Computed values

HISS run on trigonal SnGeSi10 (space group P3m1), Ge_{Si} (q = 0) defect (site 5 of 10), cell size N_atoms = 48 finished: computed widest gap in the density of states around EF = 0.656 eV, computed energy gap between occupied and unoccupied states = 0.656 eV
LDA run on MnCo2Ge (space group Fm-3m) finished: density of states N(E) averaged over approximately EF ± 0.4 eV = 0.530 states/eV per atom, near-EF spin polarization = 26.63 %, largest atomic spin magnetic moment = 2.926 μ_B [experimental value: ordered moment 3.25 μB (for Mn, XMCD)]
r2SCAN+rVV10 run on tetragonal HfTiPt9In (space group I4/mmm) finished: density of states N(E) averaged over approximately EF ± 0.4 eV = 0.393 states/eV per atom
PBEsol run on orthorhombic MnPt2Zn8 (space group Immm) (remark: not the ground state) finished: magnetic moment = 0.25 μ_B/atom
r2SCAN+D3(BJ) run on monoclinic Al2TeSeS3 (space group Cm) (remark: doubtful: the cell and its end members may not have kept one structure) finished: mixing energy relative to Al2Te2S3 and Al2Se2S3 in the C2/m structure = -4.932 meV/atom
PBEsol run on HgIn2PbI3Cl (space group Cm) finished: me* = 0.29 m_0
PBEsol+DMFT run on orthorhombic Mn5Co6Si (space group Immm), (001) slab, slab thickness = 5.9 Å finished: largest lasting magnetic moment of any d shell in the paramagnetic regime = 3.639 μ_B, largest unscreened (instantaneous) d-shell local moment = 3.779 μ_B
HISS run on Mg2CdHgTe4 (space group P3m1), (11-20) surface, 4.6 Å film finished: electron affinity = 3.03 eV